Computed values

1. Ta₂TiSiC₄ (P3m1): DFT-r2SCAN DOS near E_F (about ±0.2 eV) 0.454 states/eV per atom, Voigt–Reuss–Hill shear modulus 69.66 GPa, Young's modulus (Voigt–Reuss–Hill average) 187.4 GPa, elastic constant C11 319.4 GPa, elastic constant C12 129.3 GPa, elastic constant C13 165.1 GPa
2. scandium rhodium nickel boride (ScRh₂NiB) (P4/mmm): PBEsol+SOC DOS near E_F (about ±0.2 eV) 0.056 states/eV per atom
3. Pt5Ga3 (Pbam): DFT-r2SCAN density 16.52 g/cc, mean nearest-neighbour (NN) spacing 2.574 angstrom, a 5.528 angstrom, b 10.92 angstrom, c-axis length 3.945 angstrom, mean bond length between the Ga site and its 12 nearest neighbours 2.782 angstrom
4. ScPd5Al4 (P4/mmm): PET-OMat-S (machine-learned potential) (remark: without LO-TO splitting) maximum zone-center phonon frequency (no LO-TO splitting) 305 cm^-1
5. intermetallic FeIr₃ (I4/mmm): DFT-HSE06 formation enthalpy -0.2 eV/atom
6. lanthanum lithium cadmium arsenide (LaLiCdAs₂) (P3m1), +1.5% (0001) biaxial strain, out-of-plane dimension fixed: DFT-HSE06 conduction-band effective mass 0.54 mₑ
7. IrCr2SbO8 (Cmmm): MVS (remark: doubtful) DOS near E_F (about ±0.4 eV) 0.224 states/eV per atom, spin polarization ratio near the Fermi energy 92.63 %, highest spin magnetic moment among all atomic sites 2.673 μB
8. indium selenide (InSe), ultrathin sheet, ε_xx = +1.6%, other strain components zero, x ∥ shortest lattice vector: PBE0@PBE E_vac − E_VBM 6.7 eV
9. intermetallic La₂Ir₄GaSn₃ (P4̄m2): DFT-PBEsol (remark: without LO-TO splitting) maximum zone-center phonon frequency (no LO-TO splitting) 229 cm^-1
10. intermetallic Nb₆AlSn (Pm3̄): DFT-r2SCAN DOS near E_F (about ±0.2 eV) 1.352 states/eV per atom
11. MnRhAsO (Pmmn), spins parallel: DFT-PBEsol (remark: doubtful) spin polarization ratio near the Fermi energy -13.28 %
12. β-acetonitrile (C₂H₃N) (Cmc2₁): rVV10 (remark: doubtful) harmonic mean of the directional hole effective masses 1.752 mₑ
13. niobium vanadium nitride (Nb₂VN₃) (I4/mmm): BLYP magnetization M 0.1 μ_B/atom
14. thulium manganese gallium germanide (TmMn₆GaGe₅) (P6mm): DFT-PBE formation enthalpy -0.3 eV/atom
15. β-MoSi₂ (P6₂22), -1.5% uniaxial strain parallel to [0001]: SOGGA11 cell volume per atom 14 Å3/atom [observed: unstrained MoSi2 (I4/mmm): volume = 13.42 Å³/atom (diffraction)]
16. Zn₃HfSe₂Br₆ (P2₁/c): DFT-PBEsol (remark: doubtful) harmonic mean of the directional hole effective masses 1.484 mₑ
17. CoWS₂Se₂ (P3̄m1): PET-OMat-S (machine-learned potential) (remark: doubtful: it includes the strain energy of another functional's geometry) formation enthalpy -0.3 eV/atom
18. epsilon-Bi₂O₃: DFT-r2SCAN cell volume per atom 18 Å3/atom [observed: volume = 17.62 Å³/atom (293 K, diffraction)]
19. SrCaPb2Te4 (Imma): MACE-MPA-0 (machine-learned potential) cell volume per atom 36 Å3/atom
20. ordered Cd₀.₇₅Zn₀.₂₅S₀.₂₅Se₀.₇₅ (P3m1), -0.75% uniaxial strain parallel to [11̄00]: DFT-r2SCAN energy difference ΔE with respect to the unstrained lattice 0.230 meV per atom, tension-positive uniaxial stress -0.302 GPa
21. Ta5Cr3 (P4/mmm): TM computed band gap 0.0 eV
22. clinopyroxene CaFeSi₂O₆, AFM, alternating (001) planes: LAK highest spin magnetic moment among all atomic sites 3.671 μB
23. Na₄Y₂ScInTe₈ (C2/m): DFT-HSE06 computed direct band gap 0.292 eV
24. TaSi₅CGe₅ (P3m1): DFT-r2SCAN cell volume per atom 20 Å3/atom